HSE06 gives the (11-20) surface of Sc2GeTe (R3m) (5.9 Å film) (remark: doubtful) a calculated band gap of 0.30 eV. r2SCAN gives orthorhombic Co6Fe3AlIn2 (#71) a calculated band gap of 0.00 eV. HSE12s gives triclinic RbCl3 (100) (#2) (16.5 Å slab) a calculated band gap of 3.71 eV. TM predicts that a (11-20) slab of PdTe (palladium monotelluride) (approximately 10 Å thick) has a calculated band gap of 0.00 eV. GW (G0W0@PBE) predicts that Na2BrCl (P4/mmm) has a calculated band gap of 7.30 eV. HSE06 predicts that tetragonal TaCoCuAl (110) (#99) (8.0 Å slab) has a calculated band gap of 0.00 eV. HSE06 gives monoclinic Pd7Al3 (110) (#12) (11.6 Å slab) a calculated band gap of 0.00 eV. r2SCAN gives the (100) surface of K2LiScCl6 (I4/m) (6.9 Å film) a calculated band gap of 4.41 eV. MS1 predicts that the (100) surface of Rb2N3I (P4/mbm) (6.2 Å film) has a calculated band gap of 4.25 eV. HSE06 gives rhombohedral Fe2CoNi (11-20) (#160) (6.2 Å slab) a calculated band gap of 0.00 eV. HSE03 gives cubic MnBe3Se4 (#215) (remark: not the ground state) a calculated band gap of 2.53 eV. rev-vdW-DF2 predicts that a freestanding sheet of triclinic NbSe2Cl2 (#2) (2 ML) has a calculated band gap of 0.93 eV. HSE06 predicts that orthorhombic Mn5FeGeGa (#38) has a calculated band gap of 0.00 eV. AM05 gives monoclinic LaPdGa2Ge (#5) a calculated band gap of 0.00 eV. vdW-DF-cx predicts that CsSn2Br5 (I4/mcm) has a calculated band gap of 2.30 eV. Measurements on it find a band gap of 3.3 eV (powder, diffuse reflectance). r2SCAN gives the (11-20) surface of MoRuGe (P-6m2) (6.3 Å film) a calculated band gap of 0.00 eV. r²SCAN+rVV10 predicts that hexagonal CoPd (11-20) (#187) (6.6 Å slab) has a calculated band gap of 0.00 eV. As measured, bulk Pd0.5Co0.5 (alloy) has a band gap of 0 eV (metallic, no gap). PBEsol predicts that rhombohedral LiMgH3 (11-20) (#148) (7.4 Å slab) has a calculated band gap of 3.13 eV. HSE06 predicts that trigonal Ta2W3Mo4 (11-20) (#164) (6.7 Å slab) has a calculated band gap of 0.00 eV. PBEsol gives a (110) film of Ba2ZnIn (about 14 Å thick, with Y for the outermost Ba) a calculated band gap of 0.00 eV. HSE06 predicts that tetragonal HfAu5Zn4 (110) (#123) (8.8 Å slab) has a calculated band gap of 0.00 eV. HSE06 predicts that monoclinic Pd3Te2Se2 (#8) has a calculated band gap of 0.00 eV. HSE06 predicts that tetragonal ordered Ba0.5Sr0.5RuO3 (100) (#121) (8.3 Å slab) (remark: doubtful) has a calculated band gap of 0.72 eV. HSE06 predicts that monoclinic Sn3SiSeO7 (#5) has a calculated band gap of 1.90 eV. HSE06 predicts that YAgAl4Ge2 (R-3m) has a calculated band gap of 0.00 eV. PBEsol predicts that a (001) slab of Au2Al (thickness ≈ 11 Å, Zn substituted for the outermost Au) has a calculated band gap of 0.00 eV. HSE06 predicts that tetragonal ordered Hf0.5Ti0.5PdGe2 (#99) has a calculated band gap of 0.00 eV. HSE06 gives the (10-10) surface of LiTl2TiCl6 (P-3m1) (17.8 Å film) a calculated band gap of 2.64 eV. HSE06 gives tetragonal CaRhN (110) (#123) (10.1 Å slab) a calculated band gap of 0.00 eV. HSE06 gives monoclinic K3BP2 (110) (#15) (12.3 Å slab) a calculated band gap of 1.93 eV. optPBE-vdW gives Y3Al (Pm-3m) a calculated band gap of 0.00 eV. SOGGA predicts that the (110) surface of Ba4Mg5La (P4/mmm) (8.9 Å film) has a calculated band gap of 0.00 eV.